formula; symmetry; method; result; experimental value
LiNbO3-type manganese metastannate; -; r2SCAN meta-GGA; average volume per atom 11.7 Å³/atom; MnSnO3 (R-3): volume 12.02 Å³/atom (diffraction)
TaAuSr2O6; I4/m; r2SCAN meta-GGA; "ρ 7.88 g/cc; formation energy ΔE_cp relative to the most competing phases 127 meV/atom; cohesive energy (E_coh) 5.66 eV atom⁻¹"; -
Co3Mn3As2S; P-62m; DFT (PBE); "ρ 7.90 g/cc; formation energy ΔE_cp relative to the most competing phases 76 meV/atom; cohesive energy (E_coh) 4.20 eV atom⁻¹; DOS at the Fermi level 0.46 per eV per atom"; -
Au2HgSe2; C2/m; r2SCAN+rVV10; formation energy ΔE_cp relative to the most competing phases 37 meV/atom; -
K3As7; P-3; r2SCAN+rVV10; E_f -0.42 eV atom⁻¹; -
CrTi2C3; Immm; r2SCAN meta-GGA; average volume per atom 9.7 Å³/atom; -
K2HgPdF6; R-3; r2SCAN meta-GGA; E_f -2.13 eV atom⁻¹; -
PbLi2K2O4; P-1; r2SCAN meta-GGA; average volume per atom 15.6 Å³/atom; -
Cu2NiO3; P-1; r2SCAN meta-GGA; average volume per atom 9.6 Å³/atom; -
ZrAgCsSe3; Cmcm; r2SCAN meta-GGA; calculated bandgap 0.68 eV; -
Mo2NbCsS6; Amm2; r2SCAN+rVV10; calculated bandgap 1.17 eV; -
Ga4Rb2O7; P-1; r2SCAN meta-GGA; average volume per atom 16.1 Å³/atom; -